monoclinic NaOH, (0 1 0) surface, t_film = 5.1 Å / HSE06@PBE / calculated band gap Eg: 4.11 eV
ZrO2 (Pca21) / rSCAN / calculated band gap Eg: 4.41 eV; vs experimental value: ZrO2 (phase not stated): band gap 5.8 eV (gate oxide)
SnCsICl₂ (P4/mmm) / DFT-HSE06 / calculated band gap Eg: 0.98 eV
NiCo₂Mo₂Si₄ (P3m1), (112̄0) surface, t_film = 3.7 Å / DFT-PBEsol / calculated band gap Eg: 0.00 eV
alpha-AgF2 (Pbca), sheet, 2 layers / revPBE+D3(BJ) / calculated band gap Eg: 0.00 eV; vs experimental value: bulk AgF2 (alpha-AgF2, Pbca): band gap 2.2 eV (ceramic, spectroscopic ellipsometry)
In₂TeSe (R3m), free-standing 2D crystal, 2-layer / HSE06@PBE / calculated band gap Eg: 1.36 eV
Hg3S2Se (Cm) / PBE0 / calculated band gap Eg: 0.76 eV
GeCSi₆ (Cm), (0 1 0) surface, t_film = 9.1 Å / DFT (LDA) / calculated band gap Eg: 0.00 eV
chalcopyrite CuInSe2 (I-42d) / MS2 / calculated band gap Eg: 0.00 eV; vs experimental value: band gap 1.01 eV (chalcopyrite, quoted experimental gap-composition relation)
SnHfS₄, thin (110)-oriented layer, t_film ≈ 8 Å, surface ∥ parent {100}_cubic / HSE06@PBE / calculated band gap Eg: 1.81 eV
In₂SeS (Pm), free-standing 2D crystal, 2-layer / r²SCAN+D3(BJ) / calculated band gap Eg: 1.68 eV
Al2TeSe (R3m), sheet, 1 layer / PBE+D3(BJ) / calculated band gap Eg: 1.57 eV
Zn3TeO2 (Cmc21) / HSE06@PBE / calculated band gap Eg: 1.17 eV
TiSi₂O₆ (C2) / DFT-PBEsol / calculated band gap Eg: 4.27 eV
HfZrTaSe6 (P312), sheet, 2 layers / PBE+D3(BJ) / calculated band gap Eg: 0.00 eV
MoSeTe (P6₃mc) / HSE06@PBE / calculated band gap Eg: 1.04 eV
ZrSe₃ (P2₁/m), free-standing 2D crystal, number of layers: 1 / r²SCAN+rVV10 / calculated band gap Eg: 0.86 eV; vs experimental value: bulk ZrSe3 (ZrSe3 type, P21/m): optical gap 1.2 eV (optical absorption)
Sn2SSe (Pmn21) / DFT-HSE06 / calculated band gap Eg: 1.12 eV
orthorhombic tridymite (SiO2) (C2221) / DFT-PBE / calculated band gap Eg: 5.47 eV; vs experimental value: SiO2 (quartz, P3121): band gap 9.0 eV (approximate)
Nb, (111) film, about 8 Å thick, with Mo for the outermost Nb / DFT-PBEsol / calculated band gap Eg: 0.00 eV
α-rhombohedral B / DFT-PBEsol / calculated band gap Eg: 1.34 eV; vs experimental value: B (β-B, R-3m): band gap 1.5 eV
1T-HfS₂, free-standing 2D crystal, 4-layer / HSE06@PBE / calculated band gap Eg: 1.99 eV; vs experimental value: bulk HfS2 (P-3m1): band gap 2.02 eV (300 K, transmittance and thermoreflectance)
AlGa₂Li₃O₆ (C2/m), (0 1 0) surface, t_film = 4.3 Å / PBE+D3(BJ) / calculated band gap Eg: 2.05 eV
BiSbTe₃ (R3m), free-standing 2D crystal, 3-layer / r²SCAN+rVV10 / calculated band gap Eg: 0.59 eV
HgCdS₂ (P3m1) / HSE06@PBE / calculated band gap Eg: 1.14 eV
HfO2 (P42/nmc) / DFT-PBE / calculated band gap Eg: 4.59 eV; vs experimental value: HfO2 (phase not stated): band gap 5.8 eV (approximate value)
LuYO₃ (P3m1), (112̄0) surface, t_film = 5.5 Å / HSE06@PBE / calculated band gap Eg: 3.73 eV
GaAlO₃ (R3̄) / HSE06@PBE / calculated band gap Eg: 5.88 eV; vs experimental value: GaAlO3 (alloy, R-3c): band gap 6.45 eV (film, XPS energy-loss onset)
Al₂SbAs (P4̄m2) / GW (G₀W₀@PBE) / calculated band gap Eg: 1.26 eV
rock-salt PbTe, (0 0 1) surface, t_film = 19.7 Å / DFT-HSE06 / calculated band gap Eg: 1.54 eV; vs experimental value: bulk PbTe (rock salt, Fm-3m): band gap 0.31 eV (300 K)
cubic Mg₂Ge, (1 1 1) surface, t_film = 14.8 Å / DFT (LDA) / calculated band gap Eg: 0.41 eV; vs experimental value: bulk Mg2Ge (Fm-3m): band gap 0.55 eV (polycrystal, thermal gap, extrapolated to 0 K)
Sn₂LiAs₂, thin (112̄0)-oriented layer, thickness: approx. 8 Å / HSE03 / calculated band gap Eg: 0.00 eV